{"compound": "BaCdH4F8", "space_group": "F222, #22", "system": "cell parameters taken from SrCdH4F8", "method": "r2SCAN", "remark": "doubtful", "hole mass (harmonic mean over directions) [m_e]": 3.580}
{"compound": "BaMgAsH", "space_group": "P4/nmm, #129", "method": "PBEsol", "lowest optical phonon at the zone centre (negative if imaginary) [cm⁻¹]": 74.72, "mean electronic relative permittivity": 7.854, "long-wavelength refractive index (mean over directions)": 2.802}
{"compound": "TaVSi6C8", "space_group": "Pm, #6", "system": "+3% [100] uniaxial strain, lateral dimensions fixed", "method": "LAK", "density of states within about 0.4 eV of the Fermi level [states/eV per atom]": 0.148, "spin polarisation near the Fermi level [%]": 39.99, "largest spin moment on one atom [μB]": 1.293}
{"compound": "LiMnIrO6", "space_group": "P-31m, #162", "method": "v2-sregTM", "spin polarisation near the Fermi level [%]": 40.18, "largest spin moment on one atom [μB]": 2.343}
{"compound": "C18H12CuS12", "space_group": "P-1, #2", "method": "HSE06+D3(BJ)", "volume [Å³ per atom]": 12.2, "lab value": "volume = 12.90 Å³/atom (293 K, diffraction)"}
{"compound": "HfCo2Ni2Al3", "space_group": "P-4m2", "method": "MACE-MPA-0 (machine-learned potential)", "remark": "without LO-TO splitting", "top optical phonon [cm⁻¹]": 324}
{"compound": "TaNb10", "space_group": "C2/m, #12", "system": "+0.5% isotropic strain within the (001) plane", "method": "PET-OMat-S (machine-learned potential)", "energy relative to the unstrained cell [meV/atom]": 0.404, "mean in-plane stress, positive in tension [GPa]": 0.223}
{"compound": "Pd4Ni3Sn2", "space_group": "C2/m", "method": "PET-OMat-S (machine-learned potential)", "volume [Å³ per atom]": 14.8}
{"compound": "PbCd2SeTe2", "space_group": "P3m1, #156", "system": "under an applied pressure of 0.5 GPa", "method": "LDA", "hole mass (harmonic mean over directions) [m_e]": 0.272}
{"compound": "orthorhombic zirconium(IV) nitride", "method": "PBEsol", "bulk modulus [GPa]": 210, "lab value": "Zr3N4 (cubic (c-Zr3N4), I-43d): bulk modulus = 219 GPa"}
{"compound": "ordered In0.5Ga0.5P0.5As0.5", "space_group": "Pmn2_1, #31", "method": "r2SCAN", "energy of formation [eV per atom]": -0.42}
{"compound": "BaSr2Ti3O9", "space_group": "P4/mmm, #123", "system": "+0.5% isotropic strain within the (100) plane", "method": "PBEsol", "energy relative to the unstrained cell [meV/atom]": 0.551, "mean in-plane stress, positive in tension [GPa]": 1.827}